IrCu₂Al₃ (space group Fmm2, No. 42)
functional: DFT (r2SCAN)
calculated density: 8.089 g cm⁻³
nearest-neighbor distance averaged over all atoms: 2.416 Å
unit cell dimension a: 4.610 Å
unit-cell edge length b: 8.297 Å
lattice parameter c: 8.593 Å
average of the 13 shortest interatomic distances from the Ir site: 2.784 Å

WC₂ (space group P6₂22, No. 180)
functional: DFT (PBEsol)
calculated density: 13.21 g cm⁻³
nearest-neighbor distance averaged over all atoms: 2.146 Å
unit cell dimension a: 4.071 Å
lattice parameter c: 5.461 Å
average of the 14 shortest interatomic distances from the C site: 2.405 Å

As2CoAlO6 (space group Pmm2)
functional: rev-vdW-DF2
calculated density: 4.768 g cm⁻³
nearest-neighbor distance averaged over all atoms: 1.865 Å
unit cell dimension a: 3.509 Å
unit-cell edge length b: 7.002 Å
lattice parameter c: 4.701 Å
average of the 4 shortest interatomic distances from the As site: 2.076 Å

MnS (space group P63/mmc)
functional: DFT (PBE)
calculated density: 4.478 g cm⁻³
nearest-neighbor distance averaged over all atoms: 2.527 Å
unit cell dimension a: 3.544 Å
lattice parameter c: 5.931 Å
average of the 6 shortest interatomic distances from the S site: 2.527 Å
measured: MnS (Fm-3m): density 4 g/cm³

beta-LiPb (space group Pm3̄m, No. 221)
functional: DFT (PBEsol)
calculated density: 8.230 g cm⁻³
nearest-neighbor distance averaged over all atoms: 3.039 Å

cubic perovskite barium titanium oxide
functional: DFT (PBEsol)
calculated density: 6.176 g cm⁻³
nearest-neighbor distance averaged over all atoms: 2.151 Å
unit cell dimension a: 3.973 Å
average of the 6 shortest interatomic distances from the Ti site: 1.986 Å
measured: density 6 g/cm³ (cubic perovskite), a = 4.01 Å (cubic perovskite)

CoRu₃Si₈ (space group Pm3̄m, No. 221)
functional: DFT (PBE)
calculated density: 5.553 g cm⁻³
nearest-neighbor distance averaged over all atoms: 2.341 Å
unit cell dimension a: 5.598 Å
average of the 8 shortest interatomic distances from the Ru site: 2.469 Å

Li2SnWSe6 (space group R3)
functional: DFT (PBEsol)
calculated density: 5.447 g cm⁻³
nearest-neighbor distance averaged over all atoms: 2.516 Å
unit cell dimension a: 6.544 Å
lattice parameter c: 19.49 Å
average first-shell bond length around the Se site: 2.589 Å

YAl₂Ge₂ (space group P3̄m1, No. 164)
functional: DFT (PBEsol)
calculated density: 4.686 g cm⁻³
nearest-neighbor distance averaged over all atoms: 2.621 Å
unit cell dimension a: 4.247 Å
lattice parameter c: 6.536 Å
average of the 6 shortest interatomic distances from the Y site: 2.966 Å
measured: a = 4.205, c = 6.699 Å (diffraction)

FeTa₂O₆ (ferrous tantalate) (space group P4₂/mnm, No. 136)
functional: DFT (PBE)
calculated density: 7.995 g cm⁻³
nearest-neighbor distance averaged over all atoms: 2.009 Å
unit cell dimension a: 4.833 Å
lattice parameter c: 9.137 Å
average of the 6 shortest interatomic distances from the Fe site: 2.141 Å
measured: density 7.9 g/cm³ (tapiolite, 298 K), a = 4.75, c = 9.26 Å (tapiolite)

Co₃Cu₃Al₂ (space group R3̄m, No. 166)
functional: DFT (PBEsol)
calculated density: 7.661 g cm⁻³
nearest-neighbor distance averaged over all atoms: 2.405 Å
unit cell dimension a: 4.035 Å
lattice parameter c: 19.43 Å
average of the 14 shortest interatomic distances from the Co site: 2.621 Å

Hf₂ZrSiO₈ (space group P2, No. 3)
functional: DFT (r2SCAN)
calculated density: 6.687 g cm⁻³
nearest-neighbor distance averaged over all atoms: 1.908 Å
unit cell dimension a: 5.442 Å
unit-cell edge length b: 5.470 Å
lattice parameter c: 5.715 Å
conventional unit-cell parameter β: 118.1 degrees

B2 AlRu (space group Pm3̄m, No. 221)
functional: DFT (PBE)
calculated density: 7.851 g cm⁻³
nearest-neighbor distance averaged over all atoms: 2.601 Å
unit cell dimension a: 3.003 Å
average of the 8 shortest interatomic distances from the Al site: 2.601 Å
measured: density 7.87 g/cm³ (CsCl type (B2), theoretical density), a = 2.992 Å (quoted from Fleischer et al.)

Hf₂ZrCr₂N₅ (space group I4/mmm, No. 139)
functional: DFT (PBE)
calculated density: 9.478 g cm⁻³
nearest-neighbor distance averaged over all atoms: 2.094 Å
unit cell dimension a: 3.155 Å
lattice parameter c: 21.91 Å
average of the 6 shortest interatomic distances from the Cr site: 2.176 Å

Sr₂TiTaSe₆ (space group P4/mmm, No. 123)
functional: DFT (PBE)
calculated density: 5.585 g cm⁻³
nearest-neighbor distance averaged over all atoms: 2.709 Å
unit cell dimension a: 5.078 Å
lattice parameter c: 10.12 Å
average of the 6 shortest interatomic distances from the Ta site: 2.541 Å

C15 YIr2 (space group Fd-3m), -0.5% biaxial strain in the (001) plane
functional: DFT (PBEsol)
calculated density: 15.02 g cm⁻³
nearest-neighbor distance averaged over all atoms: 2.789 Å
shortest Ir–X distance (X in the first shell): 2.636 Å
longest Ir bond length in the first coordination shell: 2.650 Å
strain perpendicular to the (001) plane: 0.532 %